Calculations on orthorhombic Nb2HgSrO7 in Imma with HSE06 yield a mean atomic volume of 13.2 Å3/atom.
With r²SCAN, we obtain for rhombohedral MoZrAlS5 in R3m a mean atomic volume of 19.9 Å3/atom.
Calculations on hexagonal LiSi2N3 in P61 with HSE06 yield a mean atomic volume of 9.5 Å3/atom.
With r²SCAN, we obtain for Ta2Au2Ge in P4/n a mean atomic volume of 17.4 Å3/atom.
With r2SCAN+rVV10, we obtain for Ag2MgSnSe4 in I-42m a mean atomic volume of 27.0 Å3/atom.
With r2SCAN+U, we obtain for NaMn6O8(PO4) in I41/acd a mean atomic volume of 10.5 Å3/atom.
Calculations on trigonal BeNi2Si2 in P3m1 with r²SCAN yield a mean atomic volume of 11.3 Å3/atom.
Calculations on Ba3MoO5 in I4/mcm with r²SCAN yield a mean atomic volume of 18.1 Å3/atom.
With r²SCAN, we obtain for BaAlRhO4 in R-3m a mean atomic volume of 14.5 Å3/atom.
With r2SCAN+U, we obtain for gamma-manganese oxyhydroxide in P21/c a mean atomic volume of 8.5 Å3/atom. Measurements on it find a volume of 8.45 Å³/atom (diffraction).
Calculations on orthorhombic WB6 in Pmm2 with r²SCAN yield a mean atomic volume of 8.4 Å3/atom.
With r²SCAN, we obtain for trigonal Ir4Si3 in P-3m1 a mean atomic volume of 14.8 Å3/atom.
Calculations on MoMnAl2Ge2 in C2 with r²SCAN yield a mean atomic volume of 14.6 Å3/atom.
With r²SCAN, we obtain for trigonal Ru3NaO8 in P-3m1 a mean atomic volume of 12.5 Å3/atom.
With r²SCAN, we obtain for cubic AlAu2Mg in Fm-3m a mean atomic volume of 16.7 Å3/atom.
With r²SCAN, we obtain for orthorhombic Sc2BC2F in Pnma a mean atomic volume of 12.2 Å3/atom.